crystal  symmetry  system  theory  remark  result  measured
beta-Be₃N₂  -  biaxial ε∥ = +1.5%, (0001) plane  GGA-PBEsol  -  V/N 7.1 Å³/atom  unstrained Be3N2 (Ia-3): volume = 6.75 Å³/atom (diffraction)
Bi₄Te₄SeS  P2/m, No. 10  under uniaxial strain of -2.25% in the [010] direction  GW (G0W0 from r²SCAN)  -  calculated direct band gap 0.769 eV  -
TaCuB  Cmcm  at 8 GPa  r²SCAN  -  V/N 11.1 Å³/atom  -
Ta₂Si  I4/mcm, No. 140  -  r²SCAN  -  V/N 16.0 Å³/atom  -
BiLaGeN₂O₂  P3m1, No. 156  -  GGA-PBEsol  -  direction-averaged hole mass mh (harmonic mean) 0.989 m0  -
GaPt₅As  P4/mmm, No. 123  -  GGA-PBEsol  -  ΔEf -0.37 eV atom⁻¹  -
VYNO  P4/mmm, No. 123  -  r²SCAN  -  ΔEf -2.11 eV atom⁻¹  -
In₃BP₃As  Amm2, No. 38  -  sX-LDA  doubtful: the gap is so narrow that the bands may be crossed or inverted  calculated E_gap 0.05 eV  -
SnSiGe2  Pmc21  -  MACE-MPA-0 (machine-learned potential)  -  ΔEf 0.06 eV atom⁻¹  -
In₂ZnAg  R3̄m, No. 166  biaxial ε∥ = +1.2%, (0001) plane  GGA-PBEsol  -  density of states N(E) averaged over approximately EF ± 0.2 eV 0.325 states/eV per atom; strain-induced change in total energy 1.615 meV atom⁻¹; mean in-plane stress (negative in compression) 0.908 GPa  -
K2TaNbO6  Cm  -  HSE  -  calculated direct band gap 3.754 eV  -
CoRh₄La₂As₃  P4̄m2, No. 115  -  HSE  -  density of states N(E) averaged over approximately EF ± 0.2 eV 0.340 states/eV per atom  -
GaBa  P1̄, No. 2  -  r²SCAN  -  compression modulus 25 GPa  -
MnP₂  P6/mmm, No. 191  -  optB88-vdW  not the ground state; doubtful: this method may have relaxed the cell to another structure than the given one  density of states N(E) averaged over approximately EF ± 0.4 eV 0.775 states/eV per atom; spin polarization around the Fermi energy -8.37 %; largest single-site spin moment (m_max) 3.974 μ_B  -
HfTiPd4  Pmma  -  PET-OMat-S (machine-learned potential)  doubtful: it relaxed to a cell whose proportions differ from the given one's by over 8%  ΔEf -0.73 eV atom⁻¹  -
Ta2B  I4/mcm  +3% biaxial strain in the (001) plane  LDA  -  density of states N(E) averaged over approximately EF ± 0.2 eV 0.498 states/eV per atom; strain-induced change in total energy 36.80 meV atom⁻¹; mean in-plane stress (negative in compression) 14.24 GPa  -